| compound | space group | case | measured | method | volume [Å³/atom] |
|---|---|---|---|---|---|
| Zr | Fm3̄m | no spin | Zr (Im-3m): volume 23.72 Å³/atom (diffraction) | r²SCAN | 23 |
| chalcopyrite BeSiAs₂ | - | - | - | r²SCAN | 19 |
| layered perovskite Ca₂Nb₂O₇ | P2₁ | - | volume 12.75 Å³/atom (diffraction) | r²SCAN | 13 |
| Zn₄PS₂Br | Pmn2₁ | - | - | HSE | 22 |
| LuTi₂O₅F | Pnma | - | - | HSE | 11 |
| Y₆Hf₁₂Ga₄N₉ | C2/m | - | - | r²SCAN | 16 |
| Cs₄Na₂La₂H₃F₉ | Pm3̄m | - | - | r²SCAN | 20 |
| Hg₃Cd₇F₂₀ | C2/m | - | - | r2SCAN+rVV10 | 13 |
| CaPa₂HfO₈ | P4̄2m | - | - | r²SCAN | 13 |
| PdSnF₆ | R3̄ | - | - | r²SCAN | 14 |
| Al₂VO₄ | Pnma | - | - | r2SCAN+U | 10 |
| Ca₇LaW₇SbO₃₂ | P4̄ | - | - | r²SCAN | 13 |